Calculations on calcite-type InBO3 [R-3c] with r2SCAN yield a conduction-band density of states effective mass of 0.46 m_0, a m*e along the lightest axis of 0.40 m_0, an effective electron mass mn* in the direction of largest mass of 0.64 m_0, an energy separation to the next conduction band at the CBM of 3.56 eV, a hole DOS mass of 6.49 m_0 and a minimum eigenvalue of the hole effective-mass tensor of 1.38 m_0. Calculations on KSb3Te2 [P-3m1] (gap: HSE06, wavelength: 589, thickness: 30) with r2SCAN with independent particles and HSE06's gap yield a spread of the absorption onset energy E_onset between polarisations of 0.29 eV, an absorption coefficient at 589 nm of 107.57 per μm, a theoretical maximum solar cell efficiency for a film 30 nm thick of 14.2 % and an IPA optical dielectric constant of 39.48. Calculations on Y5Pt3 [P4/ncc] with r2SCAN yield a √⟨v_F²⟩ of 2.43 10⁵ m/s. Calculations on CdPdIr2O6 [Cmmm] with r2SCAN yield a ρ of 9.98 g/cm³, an energy relative to competing phases of 20 meV/atom, a cohesive energy Ec of 4.56 eV atom⁻¹ and a density of states at the Fermi level of 0.30 per eV per atom. With r2SCAN, we obtain for S2I2 [Aea2] a ΔEf of 0.1 eV atom⁻¹. With r2SCAN+rVV10, we obtain for Zn2(NH2)F3 [Cm] a static εr of 6. Calculations on BaCaPt [Pnma] with r2SCAN yield a minimum plasma energy over polarizations of 2.16 eV, a planar-surface αs of 44 %, a localised surface plasmon Q factor (−ε1/ε2) for 633 nm light of 0.73, a R(633 nm) of 62 % and a visible light transmittance of a film 10 nm thick of 53 %. Calculations on GaO(OH) [R3m] with r2SCAN yield a mean atomic volume of 9 Å³ per atom. Experiment gives GaO(OH) (Pnma) a volume of 8.22 Å³/atom (293 K, diffraction). Calculations on Sb2O3 [Fd-3m] with the Bethe-Salpeter equation (on r2SCAN's bands) yield a BSE-calculated electron–hole binding energy of the lowest-lying spin-singlet exciton of 0.422 eV, an energy of the first bright exciton relative to the lowest singlet exciton of 34 meV, an energy of the first non-dark singlet exciton relative to the lowest singlet of 34 meV, a total oscillator strength of the lowest bright exciton of 5.66 per nm³, a first bright exciton's oscillator strength in its most strongly absorbed polarisation of 5.7 per nm³ and an exciton singlet–triplet splitting of 409.3 meV. Calculations on BrCl3 [R-3] with r2SCAN+rVV10 yield a Cl EFG Vzz of 55.55 10²¹ V/m², an EFG asymmetry parameter η at Cl of 0.01, a ³⁵Cl NQR frequency of 54.87 MHz and a CQ(³⁵Cl) of 109.73 MHz. Calculations on LiCdPS4 [I-4] with an optimally tuned hybrid with spin-orbit coupling yield a calculated band gap Eg of 4.8 eV. With r2SCAN, we obtain for Lu2PdPt [Fm-3m] an average 700–1350 nm optical absorption per particle volume for a small spherical nanoparticle in water of 5.1 μm² per μm³ and an average 400–700 nm optical absorption per particle volume for a small spherical nanoparticle in water of 37.0 μm² per μm³.